Calculations on La2AlBr3 (#164) with r2SCAN, from the Fermi surface yield an average plasma frequency ωp of 2.11 eV. Calculations on Ba2HfNbO6 (Fm-3m) with r2SCAN, from the Fermi surface yield an average plasma frequency ωp of 2.78 eV. Calculations on BiSb2Te (#160) with r2SCAN+rVV10, from the Fermi surface yield an average plasma frequency ωp of 8.80 eV. Calculations on Ti3GaN (#221) with r2SCAN, from the Fermi surface yield an average plasma frequency ωp of 1.91 eV. Calculations on Ta2In2CS2 (#166) with r2SCAN, from the Fermi surface yield an average plasma frequency ωp of 5.75 eV. Calculations on In7Se2S7 (#12) with r2SCAN+rVV10, from the Fermi surface yield an average plasma frequency ωp of 3.04 eV. Calculations on YTe3Se (#129) with r2SCAN, from the Fermi surface yield an average plasma frequency ωp of 6.28 eV. With r2SCAN, from the Fermi surface, we obtain for YSbTe4 (#129) an average plasma frequency ωp of 6.80 eV. Calculations on tantalum trisulfide (TaS3) (#11) with r2SCAN+rVV10, from the Fermi surface yield an average plasma frequency ωp of 5.15 eV. Calculations on C49 hafnium disilicide (#63) with r2SCAN, from the Fermi surface yield an average plasma frequency ωp of 3.92 eV. In the lab, it shows a plasma energy of 1.5 eV (Drude parameters from optical data collated by Nava et al.). With r2SCAN, from the Fermi surface, we obtain for Cu4CdSn (#186) an average plasma frequency ωp of 5.35 eV. Calculations on diplatinum silicide (Pt2Si) (#194) with r2SCAN, from the Fermi surface yield an average plasma frequency ωp of 5.22 eV. Calculations on NaSnS2 (#166) with r2SCAN+rVV10, from the Fermi surface yield an average plasma frequency ωp of 3.10 eV. With r2SCAN+rVV10, from the Fermi surface, we obtain for Lu2AsTe (#194) an average plasma frequency ωp of 3.70 eV. Calculations on CaHf3S6 (#148) with r2SCAN+rVV10, from the Fermi surface yield an average plasma frequency ωp of 3.42 eV. Calculations on KCa3N12 (#191) with PBEsol, from the Fermi surface yield an average plasma frequency ωp of 2.22 eV. Calculations on ScHf3N4 (#221) with r2SCAN, from the Fermi surface yield an average plasma frequency ωp of 8.01 eV. With r2SCAN, from the Fermi surface, we obtain for PbSnSbO6 (#149) an average plasma frequency ωp of 2.65 eV. With r2SCAN, from the Fermi surface, we obtain for LiCu2Sb (#139) an average plasma frequency ωp of 3.45 eV. Calculations on NbSe4 (P4/mcc) with r2SCAN, from the Fermi surface yield an average plasma frequency ωp of 2.87 eV. Calculations on LaOTe2 (#63) with r2SCAN+rVV10, from the Fermi surface yield an average plasma frequency ωp of 6.90 eV. With r2SCAN+rVV10, from the Fermi surface, we obtain for In2ClF2 (#139) an average plasma frequency ωp of 2.59 eV. Calculations on Sm5Ir3 (#130) with r2SCAN, from the Fermi surface yield an average plasma frequency ωp of 1.58 eV. Calculations on thorium tetraboride (ThB4) (#127) with r2SCAN, from the Fermi surface yield an average plasma frequency ωp of 4.87 eV.